Comparing methods with experiment: volume

CuHPO4 (R-3)
- experiment: 11.81 Å³/atom (183 K, diffraction)
- calculated, r2SCAN meta-GGA: 11.79 Å³/atom
- calculated, r2SCAN+U: 11.81 Å³/atom

TmCd3 (Cmcm)
- experiment: 22.60 Å³/atom (diffraction)
- calculated, r2SCAN meta-GGA: 22.64 Å³/atom

Cu3Au-type PaIr3
- experiment: 16.57 Å³/atom (diffraction)
- calculated, PET-MAD-S 1.6 (machine-learned potential): 17.03 Å³/atom
- calculated, DFT (PBE): 17.02 Å³/atom
- calculated, r2SCAN meta-GGA: 16.77 Å³/atom

EuZn (Pm-3m)
- experiment: 27.61 Å³/atom (diffraction)
- calculated, DFT (PBE): 26.08 Å³/atom
- calculated, r2SCAN meta-GGA: 25.72 Å³/atom

α-CaAlF5 (C2/c)
- experiment: 13.09 Å³/atom (diffraction)
- calculated, DFT (PBEsol): 13.11 Å³/atom
- calculated, r2SCAN meta-GGA: 13.06 Å³/atom
- calculated, HSE06 hybrid DFT: 13.23 Å³/atom

Cu(NH3)2CO3 (P21/c)
- experiment: 8.48 Å³/atom (diffraction)
- calculated, r2SCAN+rVV10: 8.09 Å³/atom
- calculated, r2SCAN+U+rVV10: 8.1 Å³/atom

Dy2Te4SO14 (P-1)
- experiment: 14.26 Å³/atom (100 K, diffraction)
- calculated, r2SCAN meta-GGA: 14.4 Å³/atom
- calculated, HSE06+D3: 13.86 Å³/atom

C6H4BF3O2 (P-1)
- experiment: 10.63 Å³/atom (100 K, diffraction)
- calculated, r2SCAN+rVV10: 9.95 Å³/atom